Computed values

Compound	Symmetry	System	Theory	Remark	Result	experiment
Al2 Lu1 O6 Y1	P3̄m1	-	DD-r²SCANH	-	calculated bandgap 6.5 eV	-
CaAuCdGe2	I-4m2	-	MACE-MPA-0 (machine-learned potential)	without LO-TO splitting	ω_max(Γ) 239 cm⁻¹	-
Cd1 Mn1 Nb1 O6 Zn1	P1	AFM, alternating (100) planes	r²SCAN+rVV10	doubtful: it includes the strain energy of another functional's geometry	energy difference ΔE with respect to the ferromagnetically initialised state -2.62 meV per Mn atom	-
Nb3Au2	I4/mmm	-	DFT (r2SCAN)	-	a-axis length 3.400 Å; c-axis length 15.28 Å; mass density 12.64 g/cc; mean nearest-neighbour distance 2.843 Å; smallest first-neighbour distance of gold 2.841 Å; maximum first-shell bond length around gold 3.400 Å	a = 3.38, c = 15.18 Å (diffraction)
Cd1 Cs2 Sb2 Sr1	P4̄m2	-	DFT (r2SCAN)	-	calculated Eg^dir 1.041 eV	-
MgLaAgSi2	I-4m2	-	PET-MAD-S 1.6 (machine-learned potential)	without LO-TO splitting	ω_max(Γ) 389 cm⁻¹	-
Ag2 Bi1 K3 Na1 Sb1	Pm	Pm ordering, 52% unlike pairs	DFT (PBEsol)	-	atomic volume 32 Å^3/atom	-
O1-NiO₂	-	uniaxially strained by +0.8% along [11̄00]	DFT-LDA	doubtful: it relaxed to a cell whose proportions differ from the given one's by over 8%	direction-averaged hole mass mh (harmonic mean) 3.251 m0; elastic strain energy 0.614 meV atom⁻¹; stress along the uniaxial loading direction (positive for tension) 2.740 GPa	-
In4 Ti5	I4/mmm	-	DFT (r2SCAN)	doubtful: it includes the strain energy of another functional's geometry	heat of formation -0.2 eV atom⁻¹	-
La1 Nb1 O6 Pb2	C2/m	-	DFT (PBEsol)	-	heat of formation -2.3 eV atom⁻¹	-
La1 N2 O1 Ta1	P2₁/c	-	hybrid DFT (HSE06)	-	calculated Eg^dir 2.478 eV	La1 N2 O1 Ta1 (alloy, Imma): band gap 2.0 eV (optical measurement)
Y2RuCo3	R-3m	-	MS2	-	calculated bandgap 0.0 eV	-
FeCo4Ga5	P4/mmm	-	r²SCAN+rVV10	doubtful: it includes the strain energy of another functional's geometry	heat of formation -0.2 eV atom⁻¹	-
1T-Nb₂CS₂	-	1 GPa	HSE06+D3(BJ)	-	density of states N(E) averaged over approximately EF ± 0.2 eV 0.231 states/eV per atom	-
B-Nb2O5	C2/c	-	DFT (r2SCAN)	-	direction-averaged hole mass mh (harmonic mean) 3.266 m0	-
ordered Al₂Sn₀.₅Ge₀.₅Te	I4̄	uniaxially strained by +2.4% along [110]	DFT (r2SCAN)	-	calculated bandgap 1.1 eV	-